DFT results

At the r²SCAN level, ordered Cd0.2Hg0.8Se (Imm2, orthorhombic) shows a mass per unit volume of 7.362 g cm⁻³, a mean nearest-neighbour distance of 2.671 Å, an a-axis length of 4.379 Å, a b-axis length of 21.86 Å, a lattice constant c of 6.171 Å and a ⟨d⟩ from the Se site to its 4 NNs of 2.677 Å.
At the PET-OMat-S (machine-learned potential) level, CrMnO4 (Cmmm, orthorhombic) ([100] axis strained uniaxially by -2.25%) shows an average volume per atom of 10 Å³ per atom. In experiments on unstrained CrMnO4 (Cmcm), the volume is 12.84 Å³/atom (298 K, diffraction).
At the GGA-PBE level, FeTe2 (P6_3/mmc, hexagonal) shows a D(E) averaged from about 0.2 eV below to about 0.2 eV above E_F of 0.709 states/eV per atom, a spin polarization P close to the Fermi level of -19.82 % and a largest local spin magnetic moment μ_spin of 1.850 Bohr magnetons.
At the GGA-PBE level, CoGeNiSi (Pmc2_1, orthorhombic) shows an average volume per atom of 13 Å³ per atom.
At the PET-OMAD-S (machine-learned potential) level, GeHfN2 (P4/mmm, tetragonal) shows an average volume per atom of 11 Å³ per atom.
At the MACE-MPA-0 (machine-learned potential) level, La8N4Se3Te3 (Pm, monoclinic) shows an E_form of -1.8 eV atom⁻¹.
At the GFN1-xTB (tight binding) level, AlGa3In2P6 (Cm, monoclinic) ((100) biaxial strain, ε = +1.6%) shows a strain energy per atom of 4.984 meV per atom and an avg. in-plane stress (+ = tension) of 2.114 GPa.
At the GGA-PBEsol level, Ga2NP (P-4m2, tetragonal) shows a B_0 of 118 GPa.